Sc2GaN3 (I4/mmm); PET-OMat-S (machine-learned potential); elastic constant C44 145.2 GPa; Poisson's ratio (Hill average) 0.220; longitudinal speed of sound in a polycrystal 8.472 km/s; transverse speed of sound in a polycrystal 5.077 km/s; elastic Debye temperature 750.2 K
trigonal GaAlNP (#156); PBEsol; elastic constant C44 47.96 GPa
B2 CoAl; LDA; elastic constant C44 158.3 GPa; Poisson's ratio (Hill average) 0.254; longitudinal speed of sound in a polycrystal 7.578 km/s; transverse speed of sound in a polycrystal 4.353 km/s; elastic Debye temperature 647.6 K [measured: Debye temperature = 630 K (calorimetric, adiabatic low-temperature calorimetry)]
tetragonal VCr₅Co₄ (#123); PET-OMat-S (machine-learned potential); elastic constant C44 104.7 GPa
rhombohedral Mn₂Co₄GeSb (#166); PET-OMat-S (machine-learned potential); elastic constant C44 69.44 GPa
SrCu2S2 (I4/mmm); r²SCAN; elastic constant C44 17.20 GPa
simple cubic Ge; GFN1-xTB (tight binding); elastic constant C44 23.61 GPa; Poisson's ratio (Hill average) 0.369; longitudinal speed of sound in a polycrystal 4.762 km/s; transverse speed of sound in a polycrystal 2.171 km/s; elastic Debye temperature 269.2 K [measured: Ge (Fd-3m): Poisson's ratio = 0.28, longitudinal speed of sound = 5.5 km/s (single crystal), transverse speed of sound = 3.26 km/s; Ge (diamond, Fd-3m): Debye temperature = 374 K (300 K)]
rhombohedral Pb₇S₂Se₅ (#166); MACE-MPA-0 (machine-learned potential); elastic constant C44 32.40 GPa